First-principles data

Calculations on CaReF6 (R-3) with GGA-PBEsol (remark: doubtful) yield a harmonic mean of the directional hole effective masses of 7.152 mₑ.
With HSE06+BSE, we obtain for KGaF3 (P-1) a binding energy E_b of the lowest-energy direct exciton of 1.857 eV, a spectral position of the lowest-energy bright exciton of 4.589 eV and an index of refraction at 589 nm (excitons included) of 1.630.
With MACE-MPA-0 (machine-learned potential), we obtain for S1 Sc2 Te2 (R-3m) (remark: doubtful: it includes the strain energy of another functional's geometry) a formation enthalpy of -1.4 eV atom⁻¹.
Calculations on Ag1 Li3 (Cmmm) with r²SCAN yield a D(E) averaged from about 0.2 eV below to about 0.2 eV above E_F of 0.370 states/eV per atom, a ⟨v_F⟩ of 7.911 10⁵ m/s, a Drude plasma energy ħω_p averaged over directions of 6.891 eV and a direction-averaged resistivity scaling figure of merit (ρ_0λ) of 9.903 10⁻¹⁶ Ω m².
Calculations on Pt2 Rh1 Zn1 (Pmm2) with GGA-PBEsol yield an electrical resistivity at 300 K of 28 μΩ cm.
With vdW-DF-cx, we obtain for Ba1 Mn1 Ni1 Sb2 (F222) a D(E) averaged from about 0.4 eV below to about 0.4 eV above E_F of 0.668 states/eV per atom, a spin polarization near E_F of -6.26 % and a largest local spin magnetic moment μ_spin of 3.212 μB.
Calculations on Ruddlesden-Popper Sr2TiO4 (I4/mmm) with vdW-DF-cx yield a V/N of 14 A^3/atom. Experiment gives it a volume of 13.58 Å³/atom (diffraction).
Calculations on Al1 Na1 Se2 (I-42d) with TASK yield an effective mass of electrons of 0.32 mₑ.